Calculated properties

1. B6 Ba6 Mn1 O18 Y1 (P1̄, No. 2): Boltzmann equation in r2SCAN+U (remark: without scattering by spins) ratio of κph along the most conductive direction to that along the least conductive (300 K, Boltzmann equation, r²SCAN+U) 1.15, lowest directional κL at 300 K (r2SCAN+U, phonon BTE) 2.09 W/m-K, average lattice thermal conductivity at 300 K (r2SCAN+U) 2.21 W/m-K
2. Ca2 Nb2 O7 (Fd3̄m, No. 227), (211) surface: r2SCAN ionization potential 5.80 eV
3. Ag2 Al3 Ca1 (P6/mmm, No. 191), (202̄1) surface: r2SCAN surface formation energy 1.09 J m⁻²
4. wurtz-kesterite Li₂ZnGeSe₄: G0W0 with the Wannier-Mott model (from r2SCAN) (remark: with the binding by the Wannier-Mott model) calculated Eg^opt (G0W0+BSE) 3.35 eV, lowest direct exciton energy (G0W0+BSE) 3.40 eV; vs observed: band gap 2.5 eV (monoclinic, approximate value)
5. CuCd2InSe4 (I-42m): r2SCAN+rVV10 mass per unit volume 5.69 g/cm³, E_hull (compound itself excluded from the hull) 8 meV/atom, cohesion energy 3.15 eV per atom
6. Mo3 Nb4 Ti1 (P4/mmm, No. 123), (112) surface: r2SCAN work function Φ 4.00 eV
7. N2 Ti1 Zn1 (P3m1, No. 156): r2SCAN volume per atom 10.6 Å³ per atom
8. CuGaSiSe4 (I-4): AMSET without the carriers' screening of phonons (r2SCAN's bands fitted to HSE06's, with spin-orbit coupling) n-type carrier mobility at 600 K computed with AMSET 105 cm²/(V s), n-type PF_max at 600 K calculated with AMSET 8.7 μW/(cm K²), AMSET-predicted Seebeck coefficient α at 600 K for 10¹⁹ cm⁻³ electron doping -233 μV/K, maximum figure of merit zT under electron doping at 600 K using an assumed lattice thermal conductivity 0.34, μe (AMSET, 600 K, second-best axis) 128 cm²/(V s), electron POP scattering rate at 600 K (undoped crystal) 56.6 per ps
9. AgMg2GaS4 (I-42m): Boltzmann equation in r2SCAN ratio of maximum to minimum directional lattice thermal conductivity at 300 K from the Boltzmann transport equation with the r2SCAN functional 1.20, r2SCAN BTE phonon thermal conductivity κph in the direction of poorest heat conduction at 300 K 2.99 W/m-K, average frequency-normalised phonon broadening at 300 K at the r2SCAN level 2.0 %, BTE-calculated mean phonon thermal conductivity κph at 300 K using the r²SCAN functional 3.38 W/m-K
10. Ir1 La3 Sn1 (Pnma, No. 62): r2SCAN width of the photon-energy range with indefinite permittivity 0.00 eV, C*ab 6, color coordinate L* 75, a* 3, b* color value (+ yellow, − blue) 5, plasma energy (minimum over polarisation directions) 1.03 eV
11. C3 Ga2 Hf5 (R3̄m, No. 166): r2SCAN rigidity modulus 122 GPa, modulus of elasticity in tension 292 GPa
12. 1T-PdTe₂: r2SCAN spin polarization of the current (negative for minority spin) 0.00 %, smallest unscreened plasma frequency for any polarisation direction 5.38 eV, largest plasma energy ħω_p along any direction 5.87 eV, resistivity scaling figure of merit ρ0 × λ 13.1 10⁻¹⁶ Ω m², product of bulk resistivity and mean free path along the most favourable axis 12.6 10⁻¹⁶ Ω m², resistivity–mean free path product along the least favorable axis 14.2 10⁻¹⁶ Ω m²
13. Co1 Ta2 (I4/mcm, No. 140): G0W0@r2SCAN hot-electron lifetime at 2 eV (G0W0) 5.9 fs, inelastic mean free path (IMFP) of 2 eV electrons from G₀W₀ 2.0 nm, inelastic mean free path (IMFP) of 5 eV electrons from G₀W₀ 0.5 nm, G0W0 quasiparticle lifetime of holes 2 eV below the Fermi level 4.2 fs, hole IMFP at 2 eV (G0W0) 1.0 nm
14. O3 V1 Y1 (Pnma, No. 62): HSEsol total magnetic moment per atom 0.00 μB/atom
15. Ag4 Zn3 (I4/mmm, No. 139): r2SCAN E_f -0.03 eV per atom
16. HfZr4C4 (P-1): r2SCAN, quasi-harmonic to first order mean linear thermal expansion coefficient at 300 K from r2SCAN 5.3 ppm/K, linear thermal expansivity α averaged from 300 K to 1000 K using the r2SCAN meta-GGA 6.3 ppm/K, thermodynamic Gruneisen parameter γth at T = 300 K from the r2SCAN meta-GGA 1.32, thermal pressure coefficient αK_T at 300 K calculated with r²SCAN 2.97 MPa/K
17. Ag1 As1 Mo1 O6 (P2₁2₁2₁, No. 19): r2SCAN total magnetic moment per atom 0.00 μB/atom
18. B4 Co5 Nd2 (Fmmm, No. 69): r2SCAN+DMFT at 600 K with a fixed double counting (remark: 4f levels left out) DMFT-calculated visible light transmission (VLT) through a 10 nm metal layer 27 %, calculated paramagnetic-state gap in the dynamical mean-field theory calculation of optical properties 0.0 eV, optical spectral weight ratio SW_DMFT/SW_band (0.5 eV cutoff) 101 %, DMFT-calculated linear absorption coefficient for 5000 nm light 21.0 per μm, DMFT reflectance at 5000 nm 78 %, solar absorptance αs of a planar surface (DMFT) 43.9 %
19. CsCl-type CsAu, compare: structure: PBEsol V0 (PBEsol) 36.02 Å³ per atom, PBEsol formation enthalpy ΔHf at 0 K -0.172 eV per atom; vs observed: volume 38.60 Å³/atom (293 K, diffraction)
20. Cl2 In1 (Pnna, No. 52): HSE06 total magnetic moment per atom 0.00 μB/atom
21. Ga1 Ge1 Se1 (R3̄m, No. 166): r2SCAN+rVV10 volume per atom 24.1 Å³ per atom
22. Hg3 Pb4 (I4/mmm, No. 139): r2SCAN, with independent particles thin-film extinction coefficient (k) at λ = 365 nm 3.32, refractive index n of the film at 365 nm 1.01
23. orthorhombic InS: HSE06, with r2SCAN's spin-orbit correction calculated absorber energy bandgap (Eg) in the photodiode 1.81 eV
24. fluorite CdF2 (Fm-3m): r2SCAN ε_elec from r2SCAN 2.65; vs observed: electronic permittivity 2.4 (fluorite)